Q: What does DFT-r2SCAN give for InPtNiBaGe [P4/nmm]?
A: The ΔE_f is -0.6 eV per atom.

Q: What does DFT-HSE06 give for Cm₃TaO₇ [Cmcm]?
A: The calculated min. direct gap is 4.46 eV.

Task: estimate the r²SCAN+rVV10 result for Al2GeSe4 [R-3m].
Answer: ΔE_f -0.7 eV per atom

Q: What does DFT-HSE06 give for NbAgO₃ [R3c]?
A: The net magnetic moment μ is 0.0 μB/atom.

Q: What does r²SCAN+rVV10 give for Sr₂SF₂ [P3̄m1]?
A: The shear modulus G is 35 GPa and the Young's modulus of elasticity is 89 GPa.

Task: estimate the DFT-HSE06 result for Al₂AsS [P3̄m1].
Answer: net magnetic moment μ 0.0 μB/atom

Q: What does DFT-r2SCAN give for TiPd8Zn7 [P4/mmm]?
A: The ΔE_f is -0.6 eV per atom.

Q: What does HSE06+D3 give for Sn₄GaI₆Br₃Cl₄ [P3̄]?
A: The calculated min. direct gap is 2.60 eV, the calculated band-gap energy (incl. SOC) is 2.50 eV, the volumetric mass density is 4.14 g/cm^3 and the E_compound − E_competing phases is 63 meV atom⁻¹.

Q: What does DFT-HSE06 give for KBaSrLaTi4O12 [Amm2]?
A: The calculated min. direct gap is 3.49 eV and the volumetric mass density is 5.38 g/cm^3.

Q: What does DFT-r2SCAN give for Nb₂O₅ [Pnma]?
A: The atomic volume is 14 A^3/atom.
Experimentally, Nb2O5 (C2/c) has a volume of 11.91 Å³/atom (diffraction).

Task: estimate the DFT-r2SCAN result for Be₂Co₄NaAs₂ [P4/mmm].
Answer: atomic volume 13 A^3/atom

Q: What does DFT-r2SCAN give for tetrahedrite-type Cu₁₂Sb₄Se₁₃ (remark: the magnetic order is undecided)?
A: The largest atomic magnetic moment is 0.14 Bohr magnetons, the volume magnetization μ_0M is 0.03 T, the absolute spin polarisation at the Fermi level is 47 % and the energy advantage of parallel spin alignment over the best alternative arrangement is 4 meV per magnetic atom.

Q: What does DFT-r2SCAN give for Cr₄AlCuTe₈ [F4̄3m]?
A: The K_0 is 59 GPa.

Task: estimate the DFT-r2SCAN result for AgTmSe₂ [P2₁2₁2₁].
Answer: ΔE_f -1.4 eV per atom

Task: estimate the DFT-HSE06 result for InNaGeSe₄ [P1].
Answer: calculated min. direct gap 1.94 eV and calculated band-gap energy (incl. SOC) 1.90 eV

Q: What does band alignment in G0W0 (on r²SCAN's bands) give for a CaFe2O4-type Al₂MgO₄(001) slab?
A: The E_vac − E_VBM (G0W0, lowest-energy surface) is 9.62 eV and the depth of the G0W0 conduction band minimum below the vacuum level at the most stable surface is 0.78 eV.